Simulation summary

According to r²SCAN, cubic Hf3N4 in I-43d, No. 220 has a unit-cell parameter a of 6.683 Å, a crystal density of 13.16 g/cc and a mean NN distance of 2.187 Å. In the lab, Hf3N4 (I-43d) shows a = 6.701 Å (Th3P4 type) and a density of 13.06 g/cm³ (cubic (c-Hf3N4)). At the SevenNet-0 (machine-learned potential) level, ordered AlAs0.5P0.5 in P3m1, No. 156 ((10-10) biaxial strain, ε = +3%) shows a ΔE vs. the undeformed cell of 16.92 meV per atom and an avg. in-plane stress (+ = tension) of 4.025 GPa. According to PBEsol, trigonal Te has a second-order elastic constant C44 of 46.79 GPa, a Poisson's ratio νH in the Hill approximation of 0.234, a longitudinal sound velocity vl (polycrystalline) of 3.227 km/s, a polycrystalline transverse sound velocity of 1.902 km/s and a θD^el of 198.2 K. As measured, Te (P3221) has a C44 of 32.7 GPa (single crystal), a Poisson's ratio of 0.33 (hexagonal), a longitudinal speed of sound of 2610 m/s, or 2.61 km/s (hexagonal, 293 K), a transverse speed of sound of 1.41 km/s (polycrystal, 98% dense, ultrasonic pulse-echo) and a Debye temperature of 152 K (compiled low-temperature limit). At the r²SCAN level, Ag3In3SnSb in Pm shows an average volume per atom of 23.9 Å³ per atom. According to PBE, ordered Ge0.75Si0.25O2 in C2/m, No. 12 (+2% uniaxial strain parallel to [001]) has a reciprocal of the direction-averaged inverse hole effective mass of 1.429 mₑ, a ΔE vs. the undeformed cell of 2.166 meV per atom and a uniaxial stress (+ tensile, − compressive) of 4.029 GPa. According to PBEsol, Ir2Cu in I4/mcm, No. 140 ((001) biaxial strain, ε = -1%) has a unit-cell parameter a of 6.056 Å, a c-axis lattice parameter of 4.366 Å, a crystal density of 18.59 g/cc, a mean NN distance of 2.394 Å, a shortest Ir–neighbor distance in the first coordination shell of 2.500 Å and a longest Ir bond length in the first coordination shell of 2.818 Å. At the PBE level, Zr2Nb4C3N3 in P3m1 (+1.2% biaxial strain in the (10-10) plane) shows a c-axis lattice parameter of 16.57 Å, a crystal density of 7.546 g/cc, a mean NN distance of 2.226 Å, a shortest Zr–neighbor distance in the first coordination shell of 2.242 Å, a longest Zr bond length in the first coordination shell of 2.376 Å and a lattice strain perpendicular to the (10-10) planes of -0.693 %. At the LDA (VWN) level, a 2D sheet of TiSe2 (cell parameters taken from SnSe2) shows a theoretical band gap Eg of 0.21 eV. At the PBE level, a sheet of ZrTe2 shows a frequency of the lowest Γ-point optical mode (negative values denote imaginary frequencies) of 94.99 1/cm. At the PET-OMat-S (machine-learned potential) level, RhNiCuAl3 in P4mm, No. 99 shows a bulk modulus B of 150 GPa. According to rev-vdW-DF2, WMoS3Se in P3m1, No. 156 ((0001) biaxial strain, ε = -1%) has an electron band mass of 0.52 mₑ. At the PBEsol level, Zn2GeP2I2 in C2 (remark: doubtful: it includes the strain energy of another functional's geometry) shows a formation enthalpy of -0.14 eV per atom. At the PBE level, B1 LaAs ((110) biaxial strain, ε = -1%) shows a ΔE vs. the undeformed cell of 2.566 meV per atom and an avg. in-plane stress (+ = tension) of -1.320 GPa. At the HSE03 level, Cu2O in Pn-3m, No. 224 ((001) biaxial strain, ε = +2.4%) shows a theoretical lowest direct band-gap energy E_dir of 1.695 eV. Measurements on unstrained Cu2O (cuprite, Pn-3m) find a band gap of 2.1 eV. According to r²SCAN, ordered In0.75Ga0.25P in Cm, No. 8 has a reciprocal of the direction-averaged inverse hole effective mass of 0.208 mₑ. According to optB88-vdW, Ga3Ge2 in P4/mbm, No. 127 has an electronic density of states near the Fermi level (within about 0.2 eV) of 0.462 states/eV per atom. At the PBE level, Sc2YAlO6 in R3, No. 146 shows an average volume per atom of 11.5 Å³ per atom. At the r²SCAN level, HfGe4SiN8 in R3m, No. 160 ((10-10) biaxial strain, ε = -1.6%) shows a c-axis lattice parameter of 14.09 Å, a crystal density of 7.191 g/cc, a mean NN distance of 1.915 Å, a shortest N–neighbor distance in the first coordination shell of 1.862 Å, a longest N bond length in the first coordination shell of 2.047 Å and a lattice strain perpendicular to the (10-10) planes of 1.200 %. According to PBE, NaTiNCl in R3m, No. 160 has an average band velocity magnitude at EF of 1.567 10⁵ m/s and a maximum local spin moment of 0.835 Bohr magnetons. According to GFN1-xTB (tight binding), TaW6 in Fmmm, No. 69 (remark: without LO-TO splitting) has a maximum zone-center phonon frequency (no LO-TO splitting) of 255 1/cm. According to r²SCAN, Ba2LaNbO6 in C2/m (+1.5% biaxial strain in the (010) plane, other dimensions held) has a ΔE vs. the undeformed cell of 6.175 meV per atom and an avg. in-plane stress (+ = tension) of 4.271 GPa. According to GFN1-xTB (tight binding), 3R-WS2 has a frequency of the lowest Γ-point optical mode (negative values denote imaginary frequencies) of 309.9 1/cm. According to GFN1-xTB (tight binding), ordered Ga0.75Al0.25N in Cm, No. 8 ((001) biaxial strain, ε = -1%) has a ΔE vs. the undeformed cell of 1.417 meV per atom and an avg. in-plane stress (+ = tension) of -1.784 GPa. According to MACE-MPA-0+D3(BJ) (machine-learned potential), CaAl2ZrO6 in I-42m, No. 121 has a frequency of the lowest Γ-point optical mode (negative values denote imaginary frequencies) of -250.3 1/cm. At the PBE+SOC level, Cu6InBi in Pmm2, No. 25 (remark: doubtful: it includes the strain energy of another functional's geometry) shows a formation enthalpy of 0.13 eV per atom. According to PBE, ordered In0.5Ga0.5N in R3m, No. 160 has a crystal density of 6.343 g/cc, a mean NN distance of 2.017 Å, a unit-cell parameter a of 3.394 Å, a c-axis lattice parameter of 16.73 Å and an average distance from the Ga site to its first coordination shell of 1.942 Å. At the EAM (force field) level, A15 Mo3Al in Pm-3n (+2.4% biaxial strain in the (001) plane, other dimensions held) shows a ΔE vs. the undeformed cell of 29.92 meV per atom and an avg. in-plane stress (+ = tension) of 11.84 GPa. According to LDA, Pb4SnS4Te in R3m, No. 160 (remark: doubtful: the gap is so narrow that the bands may be crossed or inverted) has a theoretical band gap Eg of 0.14 eV. At the SevenNet-0 (machine-learned potential) level, Mn5PtNi4 in P4/mmm (remark: without LO-TO splitting) shows a maximum zone-center phonon frequency (no LO-TO splitting) of 233 1/cm. At the PBEsol0 level, PbCdSeTe in R3m, No. 160 (+0.8% uniaxial strain parallel to [0001]) shows a theoretical lowest direct band-gap energy E_dir of 1.815 eV. At the r²SCAN level, Cd5S3SeTe in Imm2, No. 44 shows an average volume per atom of 27.9 Å³ per atom. At the PET-MAD-S 1.6+D3(BJ) (machine-learned potential) level, Mo2SSe2Te in P3m1, No. 156 ((0001) biaxial strain, ε = +1.5%) shows an average volume per atom of 21.5 Å³ per atom.